First-principles data

With rVV10, we obtain for Zr3Se4Te2 (P3m1, #156) a volume of 28 Å³ per atom.
With LDA, we obtain for TlGaF4 (I-4m2, #119) (remark: without LO-TO splitting) a highest zone-center phonon of 602 cm⁻¹.
Calculations on ScNbC2 (R-3m, #166) ((11-20) in-plane biaxial strain of -3%) with PBEsol yield a lattice constant c of 15.31 Å, a density of 6.115 g/cm³, a mean distance to the nearest neighbour of 2.173 Å, a shortest distance from Sc to its first shell of neighbours of 2.221 Å, a longest distance from Sc to its first shell of neighbours of 2.277 Å and a strain normal to the (11-20) plane of 1.711 %.
Calculations on InGa3As4 (Amm2) with PBEsol yield a formation energy of -0.3 eV per atom.
With rigid-ion Morse (force field), we obtain for Ba2SrSn3O9 (P-3m1, #164) an elastic constant C44 of 89.83 GPa, a Poisson's ratio (Hill average) of 0.252, a longitudinal speed of sound in a polycrystal of 6.336 km/s, a transverse speed of sound in a polycrystal of 3.651 km/s and an elastic Debye temperature of 502.6 K.
Calculations on Cd4SnGeSi2N8 (P1) (on the lattice of Zn4SnGeSi2N8) with PBEsol yield an electron effective mass of 0.25 electron masses.
With PBE, we obtain for MnCoNi6 (P4/mmm, #123) a volume of 11 Å³ per atom.
With HSE06@PBE, we obtain for PbCdSe2 (Pmn21) a theoretical band gap of 0.4 eV.
With PBEsol, we obtain for VGeSi (Fdd2, #43) (uniaxial strain ∥ [100]: +0.75%) a theoretical band gap of 0.0 eV.
Calculations on GeSiO4 (Cmmm, #65) (shear strain of +3.38% between the [001] and [100] directions) with rigid-ion Morse (force field) yield a lowest optical phonon at the zone centre (negative if imaginary) of 186.8 cm⁻¹.
With PET-OMat-S (machine-learned potential), we obtain for AgCu3As4S4 (Pm, #6) ((001) in-plane biaxial strain of -3%) an energy relative to the unstrained cell of 12.11 meV/atom and a mean in-plane stress, positive in tension of -3.182 GPa.
With MACE-MPA-0 (machine-learned potential), we obtain for a 2D sheet of VReS4 (ε_biax = +1% in plane) an energy relative to the unstrained cell of 15.10 meV/atom and a mean in-plane stress, positive in tension of 0.636 N/m.
Calculations on Zr3TiC4 (Pm-3m, #221) with LDA yield a density of states within about 0.2 eV of the Fermi level of 0.146 states/eV per atom.
With HSE06, we obtain for rock-salt rubidium chloride ((001) in-plane biaxial strain of +3%) a theoretical smallest direct gap of 6.070 eV. Experimentally, unstrained RbCl (NaCl type, Fm-3m) has a band gap of 8.2 eV.
With PBEsol, we obtain for GaAl2P2Sb (Imm2, #44) (remark: doubtful) a mean electronic relative permittivity of 11.12.
With PBEsol, we obtain for RuNiAl2 (P4/mmm, #123) (+3% biaxial strain parallel to (001), zero out-of-plane strain) a density of states within about 0.2 eV of the Fermi level of 0.348 states/eV per atom, a mean Fermi velocity of 5.305 10⁵ m/s, an energy relative to the unstrained cell of 27.93 meV/atom and a mean in-plane stress, positive in tension of 11.49 GPa.
Calculations on a 2D sheet of Mo2S3Se with PBEsol yield an electron effective mass of 0.52 electron masses.
With PBE, we obtain for gallium nitride (P6_3/mmc, #194) (input structure in space group P63/mmc) a theoretical smallest direct gap of 1.151 eV. As measured, GaN (P63mc) has a band gap of 3.4 eV (bulk).
With PBE, we obtain for YSc2N3 (C2/m, #12) ((001) in-plane biaxial strain of +1%) an energy relative to the unstrained cell of 3.235 meV/atom and a mean in-plane stress, positive in tension of 4.038 GPa.
With r2SCAN+D3(BJ), we obtain for HfZrTi2Se8 (P3m1, #156) ((0001) in-plane biaxial strain of +1%) an energy relative to the unstrained cell of 1.846 meV/atom and a mean in-plane stress, positive in tension of 1.375 GPa.
With LDA, we obtain for Ta3Si3C5 (Cm, #8) a density of states within about 0.4 eV of the Fermi level of 0.186 states/eV per atom.
Calculations on Mg2NiSi2O7 (P-42_1m, #113) with PBE+U yield a magnetic moment of 0.0 μB per atom.
With PBE, we obtain for magnesium metastannate (R32, #155) a volume of 12 Å³ per atom.
With PBEsol, we obtain for HfWO4 (P4/mmm, #123) (uniaxial strain ∥ [001]: +1.5%) a volume of 10 Å³ per atom.
With PBE, we obtain for cubic BaTiO3 (Pm-3m) (+2% biaxial strain in the (001) plane) a theoretical smallest direct gap of 1.773 eV. As measured, unstrained BaTiO3 (Pm-3m) has a band gap of 3.41 eV (thermal gap from high-temperature equilibrium conductivity (above 600 C), conductivity minimum vs PO2).
Calculations on a 2D sheet of PtSe (constrained to the PtTe lattice) with SevenNet-0 (machine-learned potential) (remark: without LO-TO splitting) yield a highest zone-center phonon of 162 cm⁻¹.
With PET-OMAD-S (machine-learned potential), we obtain for ZnZrSb2 (R3m, #160) a formation energy of 0.1 eV per atom.
With PBE+U, we obtain for FeAl2F9 (P-3m1, #164) a formation energy of -3.5 eV per atom.
With r2SCAN+rVV10, we obtain for BaSrZn2O2S2 (Amm2, #38) ((001) in-plane biaxial strain of -1.5%) a hole mass (harmonic mean over directions) of 0.685 m_e.
With PET-MAD-S 1.6 (machine-learned potential), we obtain for HfW4NbC6 (P3m1, #156) a lowest optical phonon at the zone centre (negative if imaginary) of 53.69 cm⁻¹.
With PBE, we obtain for RbMnTe2 (I-4m2, #119) ((100) in-plane biaxial strain of +3%) a volume of 37 Å³ per atom.
With r2SCAN+rVV10, we obtain for nickel(II) oxide (Fm-3m, #225) (remark: not the ground state) a shear modulus (Hill average) of 100.7 GPa, a Young's modulus (Hill average) of 262.4 GPa, a largest spin moment on one atom of 1.668 μB and a Poisson's ratio (Hill average) of 0.303. In the lab, NiO (Fm-3m) shows a shear modulus of 84 GPa (298 K, fully dense), a Young's modulus of 231.9 GPa (single crystal, 298 K), an ordered moment of 1.698 μB (for Ni, 300 K, neutron powder diffraction) and a Poisson's ratio of 0.28 (single crystal, 298 K).